DFT results

- defect chalcopyrite ZnGa2Se4: PBEsol Voigt–Reuss–Hill shear modulus 26.29 GPa, E_Hill 65.50 GPa, elastic tensor component C11 63.53 GPa, elastic tensor component C12 30.07 GPa, elastic tensor component C13 33.07 GPa
- wurtzite CdSe: Stillinger-Weber (force field) Voigt–Reuss–Hill shear modulus 31.29 GPa, E_Hill 78.57 GPa, elastic tensor component C11 97.11 GPa, elastic tensor component C12 33.85 GPa, elastic tensor component C13 29.66 GPa, elastic tensor component C33 101.3 GPa; vs experimental value: shear modulus = 15.29 GPa (polycrystal, 295 K, from pulse-echo speeds of sound), Young's modulus = 50 GPa, C11 = 74.9 GPa (single crystal, 300 K), C12 = 45.16 GPa (hexagonal, single crystal, 298 K), C13 = 38.9 GPa (hexagonal, single crystal, 298 K), C33 = 84.51 GPa (single crystal, 300 K)
- HgPb3F8 (Pm-3m): PBEsol Voigt–Reuss–Hill shear modulus 22.48 GPa, E_Hill 61.87 GPa, Γ-point frequency of the computational cell's topmost phonon branch 332.7 cm-1, ΔH_mix relative to PbF2 (Fm-3m) and HgF2 (Fm-3m) -3.148 meV/atom, VRH Poisson's ratio 0.376, v_L (polycrystal) 3.693 km/s
- tetragonal KInSe2 (I4/mcm, #140): PET-OMAD-S (machine-learned potential) Voigt–Reuss–Hill shear modulus 12.48 GPa, E_Hill 31.42 GPa, elastic tensor component C11 37.19 GPa, elastic tensor component C12 10.35 GPa, elastic tensor component C13 8.95 GPa, elastic tensor component C33 71.69 GPa
- hexagonal BeZnS2 (P63mc, #186): PET-OMat-S (machine-learned potential) Voigt–Reuss–Hill shear modulus 44.68 GPa, E_Hill 112.5 GPa, elastic tensor component C11 134.8 GPa, elastic tensor component C12 50.15 GPa, elastic tensor component C13 38.71 GPa, elastic tensor component C33 178.8 GPa
- cubic TiWCuAl (F-43m, #216): PET-MAD-S 1.6 (machine-learned potential) Voigt–Reuss–Hill shear modulus 33.44 GPa, E_Hill 93.56 GPa, elastic tensor component C11 169.5 GPa, elastic tensor component C12 146.5 GPa, elastic tensor component C44 65.80 GPa, VRH Poisson's ratio 0.399
- hexagonal graphite (C): rev-vdW-DF2 Voigt–Reuss–Hill shear modulus 114.2 GPa, E_Hill 276.7 GPa, elastic tensor component C11 1058 GPa, elastic tensor component C12 192.1 GPa, elastic tensor component C13 -4.62 GPa, elastic tensor component C33 42.27 GPa; vs experimental value: shear modulus = 9.7 GPa (graphite, polycrystal, 298 K, isotropic graphite, extrapolated to zero porosity), Young's modulus = 1000 GPa (graphite, single crystal, whisker, tensile modulus along whisker axis), C11 = 1060 GPa (graphite, 298 K, highly ordered pyrolytic graphite, in air), C12 = 180 GPa (graphite, single crystal, 293 K), C13 = 0 GPa (graphite, single crystal, inelastic x-ray scattering), C33 = 37 GPa (graphite)
- MgZnO2 (P-6m2): PBEsol Voigt–Reuss–Hill shear modulus 51.80 GPa, E_Hill 138.8 GPa, elastic tensor component C11 195.9 GPa, elastic tensor component C12 138.0 GPa, elastic tensor component C13 101.0 GPa
- AlWCAs (P3m1): PET-OMAD-S (machine-learned potential) Voigt–Reuss–Hill shear modulus 24.28 GPa, E_Hill 69.02 GPa, elastic tensor component C11 200.0 GPa, elastic tensor component C12 175.5 GPa, elastic tensor component C13 99.05 GPa, elastic tensor component C33 189.8 GPa
- rhombohedral ordered Cd0.5Hg0.5Se (R3m, #160): PBEsol Voigt–Reuss–Hill shear modulus 14.59 GPa, E_Hill 40.01 GPa, elastic tensor component C11 76.89 GPa, elastic tensor component C12 42.37 GPa, elastic tensor component C13 36.99 GPa, elastic tensor component C33 80.16 GPa
- tetragonal CoAl3 (P4/mmm, #123): PET-OMAD-S (machine-learned potential) Voigt–Reuss–Hill shear modulus 39.89 GPa, E_Hill 106.5 GPa, elastic tensor component C11 239.2 GPa, elastic tensor component C12 65.06 GPa, elastic tensor component C13 53.96 GPa, elastic tensor component C33 163.9 GPa
- cubic ZnTe (F-43m, #216), +3% [111] uniaxial strain: PBEsol Voigt–Reuss–Hill shear modulus 23.89 GPa, E_Hill 61.35 GPa, strain energy 5.247 meV/atom, VRH Poisson's ratio 0.284, v_L (polycrystal) 3.747 km/s; vs experimental value: unstrained ZnTe (F-43m): shear modulus = 23.5 GPa, Young's modulus = 61.1 GPa, Poisson's ratio = 0.3 (isotropic average of measured elastic constants), longitudinal speed of sound = 3.8 km/s (298 K)